Simulation summary

crystal & space group & system & method & result & experimental value \\
\hline
NbNa$_{3}$S$_{4}$ & #217 & - & PBE & volume per atom 23 Å³ per atom & - \\
Fe$_{2}$O$_{5}$SF$_{2}$ & #46 & - & PBE & volume per atom 16 Å³ per atom & - \\
Pd$_{3}$Rb$_{2}$S$_{4}$ & #69 & element: Rb & r²SCAN, harmonic & single-axis r.m.s. atomic displacement √⟨u²⟩ of Rb at T = 298 K (r2SCAN meta-GGA) 0.177 Å & - \\
NOCl2 & P21 & - & PBE+D3 & net magnetic moment μ 0.0 μ_B/atom & - \\
RuSb & Pnma & - & r²SCAN & volume per atom 18 Å³ per atom & volume = 18.15 Å³/atom (diffraction) \\
Zr2Mn4P3 & P-62m & - & r²SCAN & maximum on-site magnetic moment 2.72 μB; saturation magnetisation μ_0M_s 0.00 T; spin polarization ratio at the Fermi energy (absolute value) 0.0 %; energy gain of the FM state over the most stable alternative spin configuration -41 meV per magnetic atom & - \\
AlF$_{3}$ (aluminium fluoride) & #191 & - & r²SCAN & ΔE$_{f}$ -3.9 eV atom⁻¹ & AlF3 (trigonal, R-3c): formation enthalpy = -1510 kJ/mol (298.15 K) \\
La2LuCoO6 & P21/c & - & r²SCAN & ΔE$_{f}$ -3.1 eV atom⁻¹ & - \\
TiLiO$_{2}$ & #5 & - & r²SCAN & volume per atom 9 Å³ per atom & - \\
elpasolite CoKCs$_{2}$F$_{6}$ & - & - & r²SCAN & calculated band gap 2.6 eV & - \\
LuScCl3 & C2/m & - & a fit to the RPA's screening (on r²SCAN's bands) & range-separation parameter 1.27 Å⁻¹ & - \\
LuNpN2 & P4/nmm & - & r²SCAN & compression modulus 175 GPa & - \\
Cu$_{4}$Na$_{2}$Te$_{3}$ & #164 & - & r²SCAN & ΔE$_{f}$ -0.2 eV atom⁻¹ & - \\
pyrite-type palladium(II) fluoride & - & - & HSE06 & calculated band gap 3.0 eV & - \\
FeGe$_{2}$AsO$_{8}$ & #71 & - & r²SCAN+U & net magnetic moment μ 0.0 μ_B/atom & - \\
Nb3Ni20Be6 & Fm-3m & - & r²SCAN & volume per atom 10 Å³ per atom & - \\